Calculated properties

Compound, Symmetry, System, Method, Remark, Result, observed
Ga₂La₂Se₃Te, Pm, -, vdW-DF2, -, E_form -1.40 eV/atom, -
AgCuSe₃SiTeZn, P1, -, PET-OMat-S (machine-learned potential), -, bulk modulus B_0 52 GPa, -
MnFeInGa, Pmmm, -, DFT-HSE06, without LO-TO splitting, ω_max(Γ) 206 1/cm, -
half-Heusler BiRhZr, -, -, DFT-r2SCAN, -, static dielectric constant κ 24.2, -
Cl₃PZn₃, Pm, -, DFT-HSE06, -, lowest optical phonon frequency at Γ (imaginary shown as negative) 54.56 1/cm, -
Tl2H2I3Br, Fmm2, -, DFT-HSE06, -, longest H–neighbour distance in the first coordination sphere 1.901 Å, -
EuInZn₃, I4mm, -, DFT-HSE06, -, E_form -0.26 eV/atom, -
Mo₂SSeTe₂, Pm, lattice fixed to that of Ti₂SSeTe₂, r²SCAN+rVV10, -, mean nearest-neighbour (NN) spacing 2.571 Å; mean distance d_avg of the 6 nearest atoms from the Mo site 2.666 Å, -
Ca2AuBi, Fm-3m, -2.25% biaxial strain in the (001) plane, SOGGA, -, mean atomic volume 25.2 A^3/atom, -
LaYAuGe, Amm2, -, DFT-PBEsol, -, mass density 8.262 g/cm^3; mean nearest-neighbour (NN) spacing 2.927 Å; cell length a 4.347 Å; lattice constant b 4.151 Å; c lattice constant 11.08 Å; mean distance d_avg of the 3 nearest atoms from the Au site 2.883 Å, -
W, -, uniaxial strain ε = +0.75% along [110], DFT-HSE06, -, theoretical band gap 0.00 eV, "unstrained W (Im-3m): band gap 0 eV (a metal, no gap)"
GeSc₂, P3̄m1, -, r²SCAN+D3(BJ), -, lowest optical phonon frequency at Γ (imaginary shown as negative) 179.9 1/cm, -
MgSe₃Zn₂, Cm, -, DFT-HSE06, -, hole effective mass (harmonic mean over directions) 0.383 m_0; mixing energy relative to MgSe and ZnSe in the R3m structure 10.63 meV atom⁻¹, -
BaLu₂Se₃, P3̄m1, -, optB88-vdW, -, E_form -1.87 eV/atom, -
Au₂BiIn, P1, -, DFT-r2SCAN, doubtful: the cell's symmetry or starting geometry may have kept it from a lower structure, cell length a 4.148 Å; lattice constant b 4.074 Å; c lattice constant 5.803 Å; average distance from Bi to its 6 nearest neighbors 2.997 Å, -
AuGaMgY, F4̄3m, uniaxial strain ε = -1% along [110], DFT-PBEsol, -, mean atomic volume 19.8 A^3/atom, -
GdSiO, C2/m, +1% uniaxial strain along [11-20], DFT-PBEsol, -, longest Si–neighbour distance in the first coordination sphere 2.406 Å; average transverse strain -0.271 %, -
Nb₂RhV, P4/mmm, -, HSE12, -, theoretical band gap 0.00 eV, -
S₈SnTiWZr, P1̄, -, DFT-HSE06, -, mean atomic volume 22.2 A^3/atom, -
Mg2ScCu, F-43m, -, DFT-HSE06, -, density of states N(E) averaged over approximately E_F ± 0.2 eV 0.512 states/eV per atom; mean carrier speed at the Fermi energy 5.027 10⁵ m/s; Voigt–Reuss–Hill shear modulus 32.97 GPa; Young's modulus E in the Hill approximation 82.89 GPa; second-order elastic constant C11 79.72 GPa; second-order elastic constant C12 45.49 GPa, -
TlSe-type In₀.₅Ga₀.₅Te, -, (110)-plane biaxial strain: -2%, DFT-HSE06, -, mean atomic volume 29.9 A^3/atom, -
chalcopyrite GeMgP₂, -, uniaxial strain ε = +2.4% along [001], DFT-PBEsol, -, static dielectric constant κ 12.1, -
Hg4S2SeTe, Cm, on the lattice of Pb4S2SeTe, DFT-r2SCAN, -, density of states N(E) averaged over approximately E_F ± 0.2 eV 0.070 states/eV per atom, -
Ba₂Rh, P3̄m1, lattice fixed to that of Ba₂Au, DFT-HSE06, -, lowest optical phonon frequency at Γ (imaginary shown as negative) 20.50 1/cm, -
ScMnFe2Co2, Imm2, -, DFT-PBEsol, -, magnetic moment 1.66 μB/atom, -
L10 PtV, -, -, optB88-vdW, without LO-TO splitting, ω_max(Γ) 222 1/cm, -
AgInTe₂, P4̄m2, -, M06-2X, -, theoretical band gap 3.11 eV, AgInTe2 (I-42d): band gap 1.04 eV
HKRb₂Te, P4/mmm, -, r²SCAN+D3(BJ)-ATM, -, electron band mass 0.45 m_0, -
CInPd₃, Pm3̄m, -, SevenNet-l3i5 (machine-learned potential), -, Voigt–Reuss–Hill shear modulus 21.85 GPa; Young's modulus E in the Hill approximation 62.75 GPa; second-order elastic constant C11 220.2 GPa; second-order elastic constant C12 133.9 GPa; second-order elastic constant C44 13.35 GPa; Poisson's ratio (Voigt–Reuss–Hill average) 0.436, -
V2Sn, I4/mmm, -, AM05, -, E_form -0.13 eV/atom, -
Cs2Na2CdP2, R-3m, -, PET-MAD-S 1.6 (machine-learned potential), -, E_form -0.40 eV/atom, -
Ir2PdGa, P4/mmm, -, DFT-r2SCAN, without LO-TO splitting, ω_max(Γ) 235 1/cm, -